GeAs2-type SiP2: theory against experiment

Band gap: experiment: 1.89 eV (optical gap, 300 K, optical absorption) | calculated: GLLB-SC 1.92 eV; GW (G₀W₀@r2SCAN) 2.10 eV; r2SCAN+D3(BJ) 1.35 eV; DFT (LDA) 1.01 eV; DFT-r2SCAN 1.55 eV; HSE06@PBE 1.83 eV; PBE+D3(BJ) 0.60 eV; DFT-HSE06 1.87 eV; PBEsol+D3(BJ) 0.97 eV; r2SCAN+D4 1.35 eV; r2SCAN+rVV10 1.39 eV